{"compound": "CaF₆Mn", "space_group": "#148", "system": "(0001) biaxial strain, ε = +1%", "method": "SevenNet-l3i5 (machine-learned potential)", "remark": "without LO-TO splitting", "highest optical phonon frequency at Γ [cm⁻¹]": 596}
{"compound": "ordered Mg₀.₂Hg₀.₈Se₀.₈Te₀.₂", "space_group": "#119", "method": "PBEsol", "remark": "without LO-TO splitting", "highest optical phonon frequency at Γ [cm⁻¹]": 272}
{"compound": "PS₂Y₃", "space_group": "#71", "method": "PBEsol", "remark": "without LO-TO splitting", "highest optical phonon frequency at Γ [cm⁻¹]": 323}
{"compound": "ScAgS2", "space_group": "C2", "method": "PBEsol", "remark": "without LO-TO splitting", "highest optical phonon frequency at Γ [cm⁻¹]": 317}
{"compound": "Al5N2P3", "space_group": "R3m", "method": "r2SCAN", "remark": "without LO-TO splitting", "highest optical phonon frequency at Γ [cm⁻¹]": 748}
{"compound": "VSe2", "space_group": "P42/mnm", "method": "N12", "remark": "without LO-TO splitting", "highest optical phonon frequency at Γ [cm⁻¹]": 326}
{"compound": "C₇GeSi₆", "space_group": "#160", "method": "PET-OMAD-S (machine-learned potential)", "remark": "without LO-TO splitting", "highest optical phonon frequency at Γ [cm⁻¹]": 891}
{"compound": "NbNi₅", "space_group": "#216", "system": "at 2 gigapascals", "method": "HSE06", "remark": "without LO-TO splitting", "highest optical phonon frequency at Γ [cm⁻¹]": 458}
{"compound": "Hf₂Rh₃Sc", "space_group": "#123", "method": "HSE06", "remark": "without LO-TO splitting", "highest optical phonon frequency at Γ [cm⁻¹]": 244}
{"compound": "ordered W₂CSi₀.₅Ge₀.₅", "space_group": "#187", "method": "PET-OMat-S (machine-learned potential)", "remark": "without LO-TO splitting", "highest optical phonon frequency at Γ [cm⁻¹]": 579}
{"compound": "BGa₂In₂N₅", "space_group": "#119", "method": "GFN1-xTB (tight binding)", "remark": "without LO-TO splitting", "highest optical phonon frequency at Γ [cm⁻¹]": 763}
{"compound": "Zr2PtPdGe2", "space_group": "P-6m2", "method": "PET-OMAD-S (machine-learned potential)", "remark": "without LO-TO splitting", "highest optical phonon frequency at Γ [cm⁻¹]": 238}
{"compound": "BrCl₂HRb₄", "space_group": "#10", "system": "under uniaxial strain of +0.5% in the [100] direction", "method": "HSE06", "remark": "without LO-TO splitting", "highest optical phonon frequency at Γ [cm⁻¹]": 435}
{"compound": "SrYZn₂", "space_group": "#225", "method": "HSE06", "remark": "without LO-TO splitting", "highest optical phonon frequency at Γ [cm⁻¹]": 145}
{"compound": "In2Ga4PAs5", "space_group": "Pmm2", "system": "-3.6% uniaxial strain along [001], other dimensions held", "method": "r2SCAN", "remark": "without LO-TO splitting", "highest optical phonon frequency at Γ [cm⁻¹]": 376}
{"compound": "GePtSi", "space_group": "#216", "method": "MACE-MPA-0 (machine-learned potential)", "remark": "without LO-TO splitting", "highest optical phonon frequency at Γ [cm⁻¹]": 237}
{"compound": "Rb2TeO3", "space_group": "P321", "system": "+1.5% biaxial strain in the (0001) plane", "method": "PBEsol", "remark": "without LO-TO splitting", "highest optical phonon frequency at Γ [cm⁻¹]": 739}
{"compound": "Br₃Cu", "space_group": "#166", "method": "r2SCAN", "remark": "without LO-TO splitting", "highest optical phonon frequency at Γ [cm⁻¹]": 176}
{"compound": "Mo₈Ta", "space_group": "#139", "system": "at 3 gigapascals", "method": "EAM (force field)", "remark": "without LO-TO splitting", "highest optical phonon frequency at Γ [cm⁻¹]": 257}
{"compound": "CGd₂N₂O₂", "space_group": "#164", "method": "PBEsol", "remark": "without LO-TO splitting", "highest optical phonon frequency at Γ [cm⁻¹]": 2095}
{"compound": "AgNi₂PdSn₂", "space_group": "#65", "system": "(100) biaxial strain, ε = +1.6%", "method": "r2SCAN", "remark": "without LO-TO splitting", "highest optical phonon frequency at Γ [cm⁻¹]": 230}
{"compound": "CoLa₂MnSi₆", "space_group": "#38", "system": "(001) in-plane biaxial strain of -2.25%, no out-of-plane cell relaxation", "method": "r2SCAN", "remark": "without LO-TO splitting", "highest optical phonon frequency at Γ [cm⁻¹]": 406}
{"compound": "BiInO₂Y₆", "space_group": "#225", "system": "uniaxial [110] strain of +1%, laterally clamped", "method": "HSE06", "remark": "without LO-TO splitting", "highest optical phonon frequency at Γ [cm⁻¹]": 353}
{"compound": "AgGa₂W", "space_group": "#123", "method": "PBEsol", "remark": "without LO-TO splitting", "highest optical phonon frequency at Γ [cm⁻¹]": 222}
{"compound": "Co₃Ni₂", "space_group": "#139", "method": "EAM (force field)", "remark": "without LO-TO splitting", "highest optical phonon frequency at Γ [cm⁻¹]": 280}
{"compound": "SnZr₃", "space_group": "#221", "method": "PBEsol", "remark": "without LO-TO splitting", "highest optical phonon frequency at Γ [cm⁻¹]": 186}
{"compound": "CuHfSc₂", "space_group": "#123", "system": "uniaxial [001] strain of +1%, laterally clamped", "method": "r2SCAN", "remark": "without LO-TO splitting", "highest optical phonon frequency at Γ [cm⁻¹]": 183}
{"compound": "Bi₂Se₂Te", "space_group": "#139", "experimental value": "Bi2Se2Te (alloy, rhombohedral tetradymite, mixed Se/Te outer layers, R-3m): highest zone-centre phonon 165 cm⁻¹ (Raman spectroscopy)", "method": "HSE06", "remark": "without LO-TO splitting", "highest optical phonon frequency at Γ [cm⁻¹]": 187}
{"compound": "AlF₅Mn", "space_group": "#71", "method": "PBEsol", "remark": "without LO-TO splitting", "highest optical phonon frequency at Γ [cm⁻¹]": 658}
{"compound": "CuPt₂", "space_group": "#139", "method": "MACE-MPA-0 (machine-learned potential)", "remark": "without LO-TO splitting", "highest optical phonon frequency at Γ [cm⁻¹]": 204}
{"compound": "Zr3Cu2", "space_group": "I4/mmm", "system": "at 4 GPa", "method": "r2SCAN", "remark": "without LO-TO splitting", "highest optical phonon frequency at Γ [cm⁻¹]": 239}
{"compound": "BaGeAs2O8", "space_group": "C2/m", "method": "HSE06", "remark": "without LO-TO splitting", "highest optical phonon frequency at Γ [cm⁻¹]": 962}